Calculated properties

Cr3Ge in #194
functional: GGA-PBEsol
electronic DOS in a window of about ±0.4 eV centered on the Fermi energy: 1.026 states/eV per atom

CaPd2GeSi in #107
functional: MACE-MPA-0 (machine-learned potential)
heat of formation: -0.8 eV atom⁻¹

Ce2CuAgO2S2 in P-4m2, 1 + 1 superlattice
functional: GGA-PBEsol
maximum site-projected spin moment: 0.856 Bohr magnetons

NaCl-type CdSe
functional: r²SCAN
V/N: 23 Å3/atom
lab value: CdSe (P63mc): volume = 28.05 Å³/atom (diffraction)

SrCaMgGa7 in P-4m2, 2 + 2 superlattice
functional: GGA-PBEsol
electronic DOS in a window of about ±0.4 eV centered on the Fermi energy: 0.250 states/eV per atom

SrCaMgH6 in #156, 1/1 SL
functional: rSCAN
electron band mass: 0.48 m0

CaBeSbH in #156
functional: r²SCAN
heat of formation: -0.7 eV atom⁻¹

Al2AsP in P-3m1, 2 + 2 superlattice
functional: r²SCAN
electronic DOS in a window of about ±0.4 eV centered on the Fermi energy: 0.178 states/eV per atom

V2Fe in #139
functional: GGA-PBEsol
unit-cell parameter a: 2.862 angstrom
c: 8.662 angstrom
volumetric mass density: 7.381 g/cc
average nearest-neighbor distance ⟨dNN⟩: 2.471 angstrom
average distance d_avg from V to the 14 nearest atoms: 2.654 angstrom

ZnCrN2 in P63mc
functional: PET-OMat-S (machine-learned potential)
V/N: 9 Å3/atom

ordered Mg0.5Zn0.5PbBi2 in #123, 2/2 SL
functional: HSE
remark: doubtful: it includes the strain energy of another functional's geometry
heat of formation: 0.1 eV atom⁻¹

ZrSeHI, two-dimensional structure, 2L, θ = 180°, Se atop I
functional: rev-vdW-DF2
remark: doubtful
electron affinity (EA): 2.9 eV

ordered KAu2As0.5P0.5 in #82, 1/1 SL
functional: SCAN
remark: doubtful: it includes the strain energy of another functional's geometry
heat of formation: -0.4 eV atom⁻¹

TiSe2 in R-3m
functional: rev-vdW-DF2
electronic DOS in a window of about ±0.4 eV centered on the Fermi energy: 0.374 states/eV per atom

CdZn2BiSb in #156, 3/3 SL
functional: HSE
calculated band gap Eg: 0.0 eV

Ti2PSe2, two-dimensional structure, 2L, θ = 180°, Se atop P
functional: r²SCAN+D3(BJ)
unit-cell parameter a: 3.502 angstrom
average nearest-neighbor distance ⟨dNN⟩: 2.501 angstrom
separation of the outermost nuclei along the surface normal: 14.95 angstrom
centre-to-centre interlayer spacing: 8.999 angstrom

MnCrB4 in #191, 2/2 SL
functional: LDA
remark: doubtful
stiffness matrix element C44: 179.1 GPa
MAE per atom (> 0 for easy axis): -0.034 meV/atom
MAE per unit volume (positive for easy-axis anisotropy): -0.755 MJ/m³
atomic orbital magnetic moment (most magnetic element): -0.002 Bohr magnetons
Poisson's ratio (Voigt–Reuss–Hill average): 0.238
aggregate compressional wave velocity VP: 9.817 km s⁻¹

YInCO in #186
functional: HSE
V/N: 16 Å3/atom

Zr6PtPd in #200
functional: PBEsol+DMFT
maximum PM-phase persistent d-shell moment: 0.015 Bohr magnetons
largest equal-time local magnetic moment of any d shell: 0.839 Bohr magnetons
mass enhancement factor: 1.002

ZrTa3AlSn in #39, 1/1 SL
functional: r²SCAN
volumetric mass density: 11.29 g/cc
average nearest-neighbor distance ⟨dNN⟩: 2.737 angstrom
unit-cell parameter a: 9.330 angstrom
unit cell dimension b: 5.426 angstrom
c: 9.058 angstrom
average distance d_avg from Sn to the 10 nearest atoms: 2.845 angstrom

TiCoNiAl2 in Pm, 1 + 1 superlattice
functional: r²SCAN
electronic DOS in a window of about ±0.4 eV centered on the Fermi energy: 0.745 states/eV per atom
spin polarization around the Fermi energy: -14.05 %
maximum site-projected spin moment: 1.174 Bohr magnetons

TaNbRu2Co2Pt2 in Pmmm, 1 + 1 superlattice
functional: MACE-MPA-0 (machine-learned potential)
V/N: 14 Å3/atom

ordered LaZn0.5Cd0.5Si in #7, 2/2 SL
functional: PET-MAD-S 1.6 (machine-learned potential)
V/N: 24 Å3/atom

Ti2ZnN in P63/mmc
functional: GGA-PBEsol
V/N: 13 Å3/atom

Pb2Hg2S3Se in R3m
functional: HSE
calculated band gap Eg: 1.0 eV

TiPtGeSi in #6
functional: GGA-PBEsol
volumetric mass density: 9.228 g/cc
average nearest-neighbor distance ⟨dNN⟩: 2.525 angstrom
unit-cell parameter a: 6.119 angstrom
unit cell dimension b: 3.079 angstrom
c: 6.566 angstrom
angle between the a and c axes of the conventional cell: 91.66 degrees

Y3GaC in #221
functional: r²SCAN
volumetric mass density: 5.056 g/cc
average nearest-neighbor distance ⟨dNN⟩: 2.629 angstrom
unit-cell parameter a: 4.855 angstrom
average distance d_avg from C to the 6 nearest atoms: 2.428 angstrom

Nb2NiRu in P4/mmm, 1 + 1 superlattice
functional: SevenNet-l3i5 (machine-learned potential)
stiffness matrix element C44: 34.10 GPa
Poisson's ratio (Voigt–Reuss–Hill average): 0.439
aggregate compressional wave velocity VP: 5.130 km s⁻¹
transverse elastic wave velocity in the polycrystal: 1.688 km s⁻¹
θD from the mean sound velocity: 229.5 K

ScCuSi in #194
functional: GGA-PBEsol
V/N: 15 Å3/atom

NiAuCuIn in #131
functional: LDA
electronic DOS in a window of about ±0.4 eV centered on the Fermi energy: 0.419 states/eV per atom

YSi3 in #63
functional: HSE
V/N: 19 Å3/atom

CuIrAl10 in #47, 1/1 SL
functional: r²SCAN
electronic DOS in a window of about ±0.4 eV centered on the Fermi energy: 0.310 states/eV per atom